Computed values

* tetragonal Al3Ir2Mn (No. 123): MACE-MPA-0 (machine-learned potential) cell volume per atom 13 Å³/atom
* orthorhombic MoW3S8 (No. 44), at 2 GPa: rev-vdW-DF2 cell volume per atom 17 Å³/atom
* tetragonal Al5FeHf (No. 123): rMS-RPBEl cell volume per atom 16 Å³/atom
* monoclinic Bi2Se3 (No. 12), at 3 GPa: rev-vdW-DF2 cell volume per atom 26 Å³/atom; vs experiment: Bi2Se3 (R-3m) at ambient pressure: volume = 28.38 Å³/atom (diffraction)